First-principles data

We ran GW (G0W0 from PBE) on B2 thallium chloride and found that its computed bandgap energy is 3.4 eV. When it is measured, the band gap is 3.2 eV (single crystal, luminescence excitation spectra).
When ScGeSe2I in I-4m2 (-0.8% (001) biaxial strain) is calculated with DFT (LDA), the computed bandgap energy is 0.7 eV.
When ZrSeTe in P63mc (on the lattice of MoSeTe) is calculated with hybrid DFT (HSE06), the computed bandgap energy is 0.0 eV.
When γ-silicon nitride is calculated with PBE0@PBE, the computed bandgap energy is 5.4 eV. Experimentally, it has a band gap of 4.85 eV (powder, soft X-ray emission and absorption).
We ran DFT (r2SCAN) on CoNi6Cu in P4/mmm and found that its computed bandgap energy is 0.0 eV.
We ran DFT (PBEsol) on a sheet of CdSeMoO6 (+1% biaxial strain in its plane) and found that its computed bandgap energy is 3.3 eV.
When tetragonal barium peroxide in I4/mmm is calculated with HSE06@PBE, the computed bandgap energy is 3.9 eV.
We ran HSE06@PBE on defect chalcopyrite ZnGa2Se4 in I-4 (+1% biaxial strain in the (001) plane) and found that its computed bandgap energy is 2.2 eV. Experiment gives unstrained ZnGa2Se4 (defect chalcopyrite, I-4) a band gap of 2.2 eV (298 K, approximate).
We ran PW91 on CoNi2Si6 in I4/mmm and found that its computed bandgap energy is 0.0 eV.
We ran hybrid DFT (HSE06) on MgSnNb2O8 in Amm2 and found that its computed bandgap energy is 3.3 eV.
We ran DFT (PBE) on WTi in P21/m (in the unit cell of WMo) and found that its computed bandgap energy is 0.0 eV.
We ran revPBE+D3(BJ) on Bi3SbTe6 in R3m and found that its computed bandgap energy is 0.2 eV.
We ran DFT (PBE) on Ru3PtNi3Ge4 in P3m1 and found that its computed bandgap energy is 0.0 eV.
When C (carbon) in Fd-3m is calculated with PBEsol0, the computed bandgap energy is 6.0 eV. In the lab, it shows a band gap of 5.33 eV (diamond, indirect).
When ordered ZnSn0.5Ge0.5O3 in R3 (+1% (0001) biaxial strain) is calculated with HSE06@PBE, the computed bandgap energy is 3.2 eV.
When Fe3CoNi8 in Pmmm is calculated with DFT (LDA), the computed bandgap energy is 0.0 eV.
We ran r2SCAN0 on ordered In0.5Ga0.25Al0.25As in Pmm2 (in the unit cell of In2GaAlSb4) (remark: doubtful: the run may have ended in a false, metastable or unconverged electronic or spin state) and found that its computed bandgap energy is 0.7 eV.
When AlBN2 in P3m1 is calculated with GW (G0W0 from PBE), the computed bandgap energy is 5.6 eV.
When K2TiCl6 in Fm-3m is calculated with DFT (LDA), the computed bandgap energy is 1.9 eV.
When Li8TiO6 in R-3 is calculated with hybrid DFT (HSE06), the computed bandgap energy is 5.1 eV.
We ran DFT (LDA) on Sn3GeO8 in I-42m (at 5 GPa) and found that its computed bandgap energy is 1.1 eV.
When wurtzite gallium phosphide in P63mc (-0.75% (0001) biaxial strain) is calculated with HSE06@PBE, the computed bandgap energy is 2.1 eV. Experiment gives GaP (wurtzite, P63mc) a band gap of 2.13 eV (nanostructure, 4 K).
We ran HSE06@PBE on AgAlO2 (silver aluminate) in R3m (P = 3 GPa) and found that its computed bandgap energy is 2.4 eV. When AgAlO2 (Pna21) is measured, the optical gap is 2.8 eV (give or take 0.1, at an unstated temperature, by diffuse reflectance, on a powder).
We ran DFT (PBEsol) on Pb2ZrTiO6 in Pmm2 (+1% biaxial strain in the (100) plane, other dimensions held) and found that its computed bandgap energy is 2.2 eV.